Simulation summary

At the r²SCAN+rVV10 level, Cs2NiF5 [P4/mmm] shows a largest spin moment on one atom of 0.835 μB.
At the PBEsol level, sodium uranate(V) [Pm-3m, cubic] (remark: doubtful) shows a largest spin moment on one atom of 0.826 μB. Measurements on NaUO3 (Pnma) find an ordered moment of 0.2 μB (for U, roughly, at a low temperature, by neutron diffraction, on a powder).
At the BEEF-vdW level, L12 MnPt3 [Pm-3m, cubic] (spins up-up-down-down) shows a largest spin moment on one atom of 3.897 μB. Experiment gives MnPt3 (Pm-3m) an ordered moment of 3.6 μB (for Mn, 77 K, neutron diffraction with magnetization).
At the PBEsol level, CsTlMnCl4Br2 [I-4m2] shows a largest spin moment on one atom of 2.810 μB.
At the PBEsol+SOC level, Mn2GeBr6 [P-31c] shows a largest spin moment on one atom of 4.398 μB and a largest orbital moment on one atom, in size of 0.012 μB.
According to r2SCAN, strontium nickel niobate [P-3m1, trigonal] has a largest spin moment on one atom of 1.671 μB.
According to PBEsol, CdMnSSe [Pmm2, orthorhombic] (spins ferromagnetic) has a largest spin moment on one atom of 4.301 μB.
According to LDA+SOC, oxygen [P42/mnm, tetragonal] (at 1.5 GPa) has a largest spin moment on one atom of 0.801 μB and a largest orbital moment on one atom, in size of 0.001 μB.
At the r²SCAN+rVV10 level, C14H12CoN2O10 [P-1] (at 8 GPa) shows a largest spin moment on one atom of 0.004 μB.
At the HSE06 level, FeZnPb2O6 [R3] (-1.5% uniaxial strain along [0001]) shows a largest spin moment on one atom of 4.144 μB.
According to rev-vdW-DF2, MnSe [P-3m1] has a largest spin moment on one atom of 3.645 μB and a median energy of the optical transitions of 2.949 eV.
According to PBEsol0, Cu2MnSiS3Se [Cm, monoclinic] has a largest spin moment on one atom of 4.454 μB.
According to MVS, C4H8CuN2O4 [P21/c] (at 2 GPa) has a largest spin moment on one atom of 0.610 μB.
At the PBEsol level, BaMnZnF6 [P312, trigonal] shows a largest spin moment on one atom of 4.444 μB.
According to LDA, C4H12Br4FeP [F-43m, cubic] (at 1.5 GPa) has a largest spin moment on one atom of 3.548 μB.
At the HSE06 level, MnTcF6 [Fm-3m, cubic] (spins alternating (001) planes) shows a largest spin moment on one atom of 4.631 μB.